Simulation summary

Co₆FeZr₂ (C2/m)
functional: DFT (r2SCAN)
average volume per atom: 13.2 Å^3/atom

Ga₃Ca₂Si (Pmm2)
functional: DFT (r2SCAN)
hyperbolic window width: 0.00 eV
mean interband ε″ (800–2500 nm): 6.7

LiCoPO₄ (lithium cobalt phosphate) (C2/c)
functional: hybrid DFT (HSE06)
max. abs. magnetic moment per Co atom (within atomic spheres): 2.63 Bohr magnetons
experiment: LiCoPO4 (olivine, Pnma): ordered moment = 3.35 μB (for Co)

Au₂Pd₈Mn (C2/m)
functional: DFT (r2SCAN)
Mn local moment: 4.20 Bohr magnetons
Au local moment: 0.04 Bohr magnetons

PtMn₂Cr (P4/mmm)
functional: DFT (r2SCAN)
stiffness matrix element C11: 194 GPa
stiffness matrix element C12: 78.2 GPa
stiffness matrix element C13: 106 GPa
stiffness matrix element C33: 211 GPa
stiffness matrix element C44: 108 GPa
stiffness matrix element C66: 118 GPa

SnPd₄Mg₂Sb (R3̄m)
functional: DFT (r2SCAN)
average volume per atom: 16.9 Å^3/atom

SnCaF₆ (P312)
functional: DFT (r2SCAN)
electron DOS effective mass: 0.73 m0
electron effective density of states (Nc) at room temperature: 1.6e+19 cm⁻³
energy separation to the next conduction band: 3.94 eV
hole effective mass m_h*: 36 m0
DOS effective mass m*_DOS (holes): 36 m0
VB effective density of states at room temperature: 5.4e+21 cm⁻³

KBi(SO4)Cl2 (P212121)
functional: DFT (r2SCAN)
ΔE_hull: 0.0 meV/atom
crystal binding energy relative to isolated atoms: 3.87 eV/atom
density ρ: 3.85 g/cc
heat of formation with spin-orbit effects included: -1.588 eV/atom